TiTaC2 in R-3m ((0001) biaxial strain, ε = -0.5%) was studied in SevenNet-0 (machine-learned potential), where its average volume per atom equals 10.7 Å³ per atom.
ordered Al0.5Ga0.5P in P3m1 was studied in GFN1-xTB (tight binding), where its average volume per atom equals 21.9 Å³ per atom.
Within r2SCAN+D3(BJ), BaHg2SnO5 in P3m1 is found to have an average volume per atom of 14.4 Å³ per atom.
Sr2Pb2ZrSnTi2O12 in I4mm ((110) biaxial strain, ε = -1%) was studied in CHGNet 0.3.0 (machine-learned potential), where its average volume per atom equals 13.4 Å³ per atom.
As measured, TaO2 (I41/a) has a volume of 11.31 Å³/atom (diffraction). Within PET-OMat-S (machine-learned potential), rutile tantalum dioxide is found to have an average volume per atom of 12.0 Å³ per atom.
HfPdNi2Ge2 in P4mm was studied in SevenNet-l3i5 (machine-learned potential), where its average volume per atom equals 14.9 Å³ per atom.
HfZr2TiO8 in Amm2 was studied in vdW-DF, where its average volume per atom equals 11.6 Å³ per atom.
Within PBE, AuCuSn2 in P-3m1 ((0001) biaxial strain, ε = -1.6%) is found to have an average volume per atom of 21.0 Å³ per atom.
CdAl3 in P-6m2 was studied in WC, where its average volume per atom equals 17.6 Å³ per atom.
In the lab, unstrained Th2SbN2 (I4/mmm) shows a volume of 22.25 Å³/atom (diffraction). Within r2SCAN, Th2SbN2 in I4/mmm ((001) biaxial strain, ε = -1%) is found to have an average volume per atom of 22.5 Å³ per atom.
HfZrNb2O8 in I-4 was studied in PBEsol, where its average volume per atom equals 10.7 Å³ per atom.
In the lab, NiFe (P4/mmm) shows a volume of 11.49 Å³/atom (diffraction). NiFe in R-3m was studied in EAM (force field), where its average volume per atom equals 11.2 Å³ per atom.
Sc6InN7 in R-3m ((0001) biaxial strain, ε = -1.5%) was studied in PBEsol, where its average volume per atom equals 11.1 Å³ per atom.
Within r2SCAN, CuAu-ordered Ga0.5Al0.5N is found to have an average volume per atom of 10.9 Å³ per atom.
Measurements on NaNbO2 (P63/mmc) find a volume of 11.01 Å³/atom (diffraction). Within PBE, NaNbO2 in P63/mmc is found to have an average volume per atom of 11.2 Å³ per atom.
Within Stillinger-Weber (force field), Zn2STe in P3m1 (-1.5% uniaxial strain along [1-100]) is found to have an average volume per atom of 24.1 Å³ per atom.
Al2PAs in P3m1 (-2% uniaxial strain along [0001]) was studied in PBEsol, where its average volume per atom equals 21.4 Å³ per atom.
HfZrGe2O8 in Pm was studied in MACE-MPA-0 (machine-learned potential), where its average volume per atom equals 11.7 Å³ per atom.
Sc4In3N7 in R-3m ((0001) biaxial strain, ε = +2%) was studied in PET-OMAD-S (machine-learned potential), where its average volume per atom equals 12.1 Å³ per atom.
zinc-blende Si0.5Ge0.5 was studied in r2SCAN, where its average volume per atom equals 21.3 Å³ per atom.
Measurements on CaC2 (P-1) find a volume of 16.32 Å³/atom (diffraction). Within PBE, calcium carbide-I is found to have an average volume per atom of 16.1 Å³ per atom.
Within MACE-MPA-0 (machine-learned potential), Ga4Sn3Pb in I-42m is found to have an average volume per atom of 24.6 Å³ per atom.
Within PBE, KHgCl3 in Pm-3m (at p = 2 GPa) is found to have an average volume per atom of 28.7 Å³ per atom.
Within PBEsol, Ca7La in P-6m2 (-2% biaxial strain in the (0001) plane) is found to have an average volume per atom of 38.4 Å³ per atom.
CdPbTe2 in P3m1 was studied in revPBE, where its average volume per atom equals 43.7 Å³ per atom.
Within LDA, Sc2SeTe2 in R-3m is found to have an average volume per atom of 25.4 Å³ per atom.
Within LAK, MnAu in Pm-3m (remark: not the ground state) is found to have an average volume per atom of 17.6 Å³ per atom.
Within PBE, Ir3ZnN in Pm-3m is found to have an average volume per atom of 13.5 Å³ per atom.
In experiments on unstrained CdSe (P63mc), the volume is 28.05 Å³/atom (diffraction). CdSe (cadmium selenide) in Fm-3m (+2.4% strain applied along the [111] axis) was studied in PW91, where its average volume per atom equals 23.7 Å³ per atom.
Experiment gives unstrained SiO2 (C2221) a volume of 15.08 Å³/atom (diffraction). Within BKS (force field), SiO2 in C2221 (-1% biaxial strain in the (001) plane) is found to have an average volume per atom of 14.5 Å³ per atom.
Within PBE, GeSnO3 in Amm2 is found to have an average volume per atom of 13.9 Å³ per atom.
In experiments on Sr2MnO4 (I4/mmm) at ambient pressure, the volume is 12.80 Å³/atom (diffraction). Within PBE, Sr2MnO4 in I4/mmm (at 6 GPa) is found to have an average volume per atom of 12.6 Å³ per atom.